| Crystal | Space group | System | expt. | Method | Remark | Calculated direct band gap [eV] |
|---|---|---|---|---|---|---|
| SnGeSeTe | Pmn21 | +1% uniaxial strain along [001] | - | TASK | - | 1.143 |
| Ca1 O4 Sn3 | - | freestanding sheet, +1% in-plane biaxial strain | - | HSE06@PBE | - | 2.730 |
| Zn2ZrTiO6 | C2/m | +2% biaxial strain in the (001) plane, other dimensions held | - | LDA | - | 2.426 |
| monoclinic Bi2 Br1 Cd2 I1 S4 | #8 | under biaxial strain of +2.4% in the (001) plane | - | r²SCAN | - | 2.002 |
| BiIn2SbTe6 | - | sheet | - | PBE | doubtful: the gap is so narrow that the bands may be crossed or inverted | 0.162 |
| trigonal B1 In1 N1 P1 | #156 | - | - | r²SCAN | doubtful: the gap is so narrow that the bands may be crossed or inverted | 0.095 |
| tetragonal O2 Si1 | #139 | 9 GPa | O2 Si1 (P42/mnm) at ambient pressure: optical gap 8.75 eV (single crystal, 290 K, optical absorption threshold) | PBE | - | 5.459 |
| monoclinic Al3 Ga1 N8 Sc4 | #6 | under uniaxial strain of +1% in the [100] direction | - | PBE | - | 0.689 |
| monoclinic C2 Fe1 N2 Te2 | #12 | - | - | HSE06 | - | 2.548 |
| arsenopyrite FeAsS | - | - | band gap 0.78 eV | LDA | - | 0.934 |
| hexagonal ordered Ge1.5Si1.5N4 | #174 | - | - | PBE | - | 3.231 |
| orthorhombic Ge5 Si1 | #44 | - | - | GFN1-xTB (tight binding) | - | 0.481 |